DFT (PBEsol) predicts that the barium copper gold antimonide Ba4CuAuSb2 (P4/mmm, No. 123) has an enthalpy of formation of -0.72 eV atom⁻¹.
DFT (r2SCAN) gives the La-Li-In compound LaLiIn5 (P4/mmm, No. 123) an enthalpy of formation of -0.41 eV atom⁻¹.
DFT (PBEsol) predicts that the Gd-Co-Al-Sn compound Gd2CoAl4Sn2 (I4/mmm, No. 139) has a DOS within ~0.2 eV of EF of 0.347 states/eV per atom, a spin polarization around the Fermi energy of -30.88 % and a maximum atom-resolved spin moment of 6.798 Bohr magnetons.
DFT-LDA gives the aluminum sulfide AlS (Cmcm, No. 63) (on the lattice of GaS) a calculated direct band gap of 2.219 eV.
DFT (r2SCAN) gives the Al-Ni-Ag compound Al4Ni3Ag (P-4m2, No. 115) (+1.6% uniaxial strain along [001]) a calculated energy band gap of 0.00 eV.
LAK gives TiW2Mn (P4/nmm) a volume per atom of 15.0 Å3/atom.
DFT (r2SCAN) gives the tin titanium oxide Sn2TiO4 (P4_2/mbc, No. 135) (-1.5% uniaxial strain along [110]) a hole conductivity effective mass (directional harmonic mean) of 0.858 mₑ, an energy difference ΔE with respect to the unstrained lattice of 1.453 meV per atom and a uniaxial stress (tension positive) of -1.803 GPa.
EAM (force field) gives the Ni-Pt-Ag-Cu compound NiPtAg4Cu10 (Pm, No. 6) (-1.5% uniaxial strain along [001]) an energy difference ΔE with respect to the unstrained lattice of 1.495 meV per atom and a uniaxial stress (tension positive) of -2.347 GPa.
Experimentally, unstrained ScCuO2 (3-layer polytype, R-3m) has an optical gap of 3.88 eV (powder, UV-vis absorption spectra). hybrid DFT (HSE06) predicts that delafossite ScCuO2 (R-3m, No. 166) (+4.5% biaxial strain in the (11-20) plane) has a calculated direct band gap of 3.751 eV, an energy difference ΔE with respect to the unstrained lattice of 49.66 meV per atom and a direction-averaged in-plane stress σip (positive for tension) of 13.23 GPa.
vdW-DF-cx gives C10H8BrN3O2 (P21/m) (+1% biaxial strain in the (001) plane) a calculated energy band gap of 2.40 eV.
DFT (r2SCAN) gives InBN2 (R3m) a volume per atom of 10.6 Å3/atom.
PET-OMat-S (machine-learned potential) gives ordered Pd5Se0.5S3.5 (P1, No. 1) (+2% uniaxial strain along [010], other dimensions held) an energy difference ΔE with respect to the unstrained lattice of 3.412 meV per atom and a uniaxial stress (tension positive) of 3.117 GPa.
DFT-LDA gives Mn4HgGaC2 (P-6m2) (remark: doubtful: it includes the strain energy of another functional's geometry) an enthalpy of formation of 0.01 eV atom⁻¹.
DFT (PBEsol) predicts that the Zr-Fe-Co compound ZrFeCo4 (F-43m, No. 216) (-3.6% biaxial strain in the (001) plane) has an energy difference ΔE with respect to the unstrained lattice of 32.43 meV per atom and a direction-averaged in-plane stress σip (positive for tension) of -11.94 GPa.
hybrid DFT (HSE06) gives the iron manganese sulfide FeMnS3 (P2_1/m, No. 11) a calculated energy band gap of 0.00 eV.
DFT (PBEsol) predicts that the V-Ru compound V10Ru (C2/m, No. 12) (-1% biaxial strain in the (001) plane) has a volume per atom of 12.8 Å3/atom.
r²SCAN+D3(BJ) gives CO2 (Pnma, No. 62) (at 2 GPa) a calculated energy band gap of 7.48 eV.
DFT (PBEsol) gives ordered Zr0.5Ti0.5Pd (P4/mmm, No. 123) a volume per atom of 16.6 Å3/atom.
mTASK predicts that Mg2Pb2S2TeSe (Pm) (remark: doubtful) has an effective mass of electrons of 0.21 mₑ.
HSEsol predicts that the Ca-Mg-Ag-In compound Ca2MgAg4In3 (P-4m2, No. 115) has a volume per atom of 23.2 Å3/atom.
DFT-LDA predicts that CdIn3Ir4Rh4Al4 (P-43m, No. 215) (remark: doubtful: it includes the strain energy of another functional's geometry) has an enthalpy of formation of -0.50 eV atom⁻¹.
BEEF-vdW gives the platinum palladium silicide Pt2Pd3Si4 (P3m1, No. 156) (at 2.5 GPa) a volume per atom of 16.2 Å3/atom.
hybrid DFT (HSE06) predicts that Mo2Sn3S6Se4 (P3m1, No. 156) has a calculated energy band gap of 0.00 eV.
rVV10 gives C20H12F2N4O4 (C2/c, No. 15) (+1.5% biaxial strain in the (100) plane, other dimensions held) an energy difference ΔE with respect to the unstrained lattice of 0.477 meV per atom and a direction-averaged in-plane stress σip (positive for tension) of 0.487 GPa.
PET-OMat-S (machine-learned potential) gives the Mg-Pb-Bi compound MgPbBi2 (P4/mmm, No. 123) an enthalpy of formation of 0.00 eV atom⁻¹.
hybrid DFT (HSE06) predicts that MgCd5ZnTe7 (R3m) (+2% uniaxial strain along [11-20]) has a calculated energy band gap of 1.58 eV.
DFT (PBEsol) predicts that CTe2 (Pbcn, No. 60) (+1.6% biaxial strain in the (001) plane) has a calculated direct band gap of 1.136 eV.
DFT (PBEsol) predicts that the potassium samarium selenide KSmSe2 (R-3m, No. 166) (on the lattice of KSmTe2) has a DOS within ~0.2 eV of EF of 2.343 states/eV per atom, a mean Fermi speed of 0.431 10⁵ m/s, a spin polarization around the Fermi energy of 99.80 % and a maximum atom-resolved spin moment of 5.256 Bohr magnetons.
DFT (PBEsol) gives the calcium lead telluride CaPbTe2 (P4/mmm, No. 123) a unit-cell parameter a of 4.516 Å, a lattice constant c of 6.377 Å, a volumetric mass density of 6.418 g/cm^3 and a mean distance to the closest neighbouring atom of 3.188 Å.
MS0 predicts that BaNiPdP4 (I-4m2) (-1% uniaxial strain along [100]) has a DOS within ~0.2 eV of EF of 0.329 states/eV per atom.
In experiments on BaNbO3 (perovskite, Pm-3m) at ambient pressure, a = 4.085 Å (first of two samples, powder diffraction). DFT (r2SCAN) predicts that cubic perovskite BaNbO3 (Pm-3m, No. 221) (at 3 GPa) has a unit-cell parameter a of 4.078 Å, a volumetric mass density of 6.812 g/cm^3, a mean distance to the closest neighbouring atom of 2.208 Å, a shortest center-to-vertex distance in the Ba coordination polyhedron of 2.884 Å, a maximum distance from Ba to its first-shell neighbors of 2.884 Å and a relative volume variation of -1.558 %.
In the lab, Pt (Fm-3m) shows a bulk modulus of 276.4 GPa (300 K). rev-vdW-DF2 gives Pt (R-3m) a bulk modulus of 259 GPa.